DFT results

compound & space group & case & method & result & observed \\
\hline
CuHg$_2$BS$_4$ & No. 82 & - & HSE06 hybrid DFT & formation energy from the elements -0.33 eV atom⁻¹ & - \\
ScS & No. 194 & - & vdW-DF-C09 & V/N 17.5 Å³ per atom & ScS (Fm-3m): volume 17.23 Å³/atom (diffraction) \\
wurtzite InP & P63mc & -4.5% biaxial strain in the (10-10) plane & GFN1-xTB (tight binding) & energy difference ΔE with respect to the unstrained lattice 39.70 meV atom⁻¹; average in-plane normal stress (+ tensile, − compressive) -5.318 GPa & - \\
RbPBr$_6$ & No. 12 & +1.5% biaxial strain in the (001) plane & MS1 & energy difference ΔE with respect to the unstrained lattice 0.239 meV atom⁻¹; average in-plane normal stress (+ tensile, − compressive) 0.118 GPa & - \\